First-principles data

3R-molybdenum sulfide selenide / vdW-DF-cx / ΔEf: -0.8 eV per atom
Bi7Te (Pnnm), no spin / r²SCAN+rVV10 / ΔEf: 0.0 eV per atom
BeTa2O4 (P6_3/mmc) / HSE06 / ΔEf: -2.4 eV per atom
NaNbO3 (Pc) / r²SCAN / ΔEf: -2.7 eV per atom; vs measured: NaNbO3 (orthorhombic perovskite, Pbcm): formation enthalpy = -1299 kJ/mol, or -2.692 eV/atom (powder, 298 K, oxide melt solution calorimetry with thermochemical cycle)
dicalcium silicide (P6_3/mmc) / HSE06+D3 / ΔEf: 0.0 eV per atom; vs measured: Ca2Si (Pnma): formation enthalpy = -0.5804 eV/atom (powder, 298 K, Knudsen effusion mass spectrometry and microbalance)
Bi8SiF6 (P1) / r²SCAN / ΔEf: -1.5 eV per atom
L12 titanium trialuminide (Pm-3m) / r²SCAN / ΔEf: -0.4 eV per atom; vs measured: TiAl3 (γ, I4/mmm): formation enthalpy = -142.3 kJ/mol, or -0.3687 eV/atom
delafossite copper gallium oxide (R-3m) / r²SCAN / ΔEf: -1.5 eV per atom